ikunolite (Bi4S3) [R-3m, #166]
functional: r2SCAN+D4
average volume per atom: 28.9 Å³ per atom
expt.: volume = 27.83 Å³/atom (diffraction)

BaY2MnO5 [Pnma, #62]
functional: r2SCAN+U
average volume per atom: 14.2 Å³ per atom